* NaZnSb (sodium zinc antimonide) in P4/nmm, tetragonal, Au_Zn center, 1 in 8: r²SCAN density of states N(E) averaged over approximately EF ± 0.4 eV 0.150 states/eV per atom
* ScGe2SbS5 in P3m1: rev-vdW-DF2 conduction-band effective mass 0.78 mₑ
* nickeline (NiAs) in P63/mmc, (10-10) surface, 6.2 Å film: r²SCAN density of states N(E) averaged over approximately EF ± 0.2 eV 0.823 states/eV per atom
* Ga2Al5As5Sb2 in Cm, monoclinic, Sn_Al center (site 1 of 5), 1 in 15: r²SCAN (remark: doubtful) energy of substitution 1.74 eV
* WC-type niobium nitride, (11-20) surface plane, 5.9 Å film: rVV10 (remark: doubtful: it includes the strain energy of another functional's geometry) specific surface energy 3.14 J/m2
* BaO2 in Pnma, neutral O vacancy (site 2 of 2), 24-atom cell, O-rich: GGA-PBE E_f 0.66 eV
* β-cristobalite SiO2 in I-42d, (110) surface, 10.7 Å film: GGA-PBE theoretical lowest direct band-gap energy E_dir 3.690 eV; vs expt.: bulk SiO2 (P42/mnm): optical gap = 8.75 eV (single crystal, 290 K, optical absorption threshold)
* TiSiC2 in R3m, rhombohedral: GGA-PBEsol (remark: doubtful: it includes the strain energy of another functional's geometry) formation energy per atom -0.08 eV atom⁻¹
* SnZrS4, free-standing 2D crystal: GGA-PBEsol (remark: doubtful: the gap is so narrow that the bands may be inverted) conduction-band effective mass 0.36 mₑ
* In2AlPSb2 in P3m1, trigonal, neutral V_In center (next to 1 P and 3 Sb), 24-atom cell, from the pure elements: GGA-PBEsol (remark: doubtful) E_f 1.67 eV
* CoNiSi4 in P4/mmm, tetragonal, (101) surface plane, 9.2 Å film: GGA-PBEsol workfunction 5.07 eV
* CaCo2As2 in I4/mmm, tetragonal, (101) surface plane, 7.5 Å film: GGA-PBE specific surface energy 0.96 J/m2
* TaMoN2 in P-3m1, trigonal, (10-10) surface plane, 7.5 Å film: GGA-PBE workfunction 4.36 eV
* HfZrTi2N4 in I-4m2, tetragonal, vanadium atom occupying a titanium lattice site (site 2 of 2), 1 in 8: GGA-PBE energy of substitution 1.55 eV
* NbAs (niobium arsenide) in I41md, tetragonal, Mo_Nb center, 1 in 18: GGA-PBEsol a 3.435 angstrom, unit cell dimension c 11.57 angstrom, average bond length at the dopant site (6 nearest neighbors) 2.580 angstrom, change in average atomic volume -0.480 %
* CaMgTe2 in P3m1, trigonal, (11-20) surface plane, 7.1 Å film: GGA-PBEsol electron affinity 2.85 eV
* In2GaAs3 in Cc, monoclinic, (010) surface plane, 19.0 Å film: GGA-PBE (remark: doubtful: it includes the strain energy of another functional's geometry) specific surface energy 0.48 J/m2
* In9Ga3Se6Te5S in P31m, trigonal: PBE+D3(BJ) formation energy per atom -0.37 eV atom⁻¹
* WC-type tantalum carbide, (11-20) surface plane, 7.6 Å film: GGA-PBEsol (remark: doubtful) density of states N(E) averaged over approximately EF ± 0.2 eV 0.332 states/eV per atom
* ZrS2 in P21/c, (001) surface, 12.4 Å film: HSE06@PBE theoretical band gap Eg 2.02 eV; vs expt.: bulk ZrS2 (1T, P-3m1): band gap = 1.68 eV
* Co4HfZrSi4 in C2/m, monoclinic: MACE-MPA-0 (machine-learned potential) G_Hill 101.2 GPa, Young's modulus (Voigt–Reuss–Hill average) 257.4 GPa
* YTaO4 (yttrium tantalate) in P21, monoclinic, (100) surface plane, 5.1 Å film: GGA-PBEsol theoretical band gap Eg 2.97 eV; vs expt.: YTaO4 (phase not stated): optical gap = 5.1 eV (undoped, absorption and luminescence spectra)
* ordered CdS0.5Te0.5 in R3m, rhombohedral, neutral Te_S center, 28-atom cell, from the pure elements: GGA-PBE (remark: doubtful: it includes the strain energy of another functional's geometry) E_f 0.61 eV
* SiC (silicon carbide) in Cm, monoclinic: r²SCAN a 11.38 angstrom, lattice constant b 3.093 angstrom, unit cell dimension c 5.071 angstrom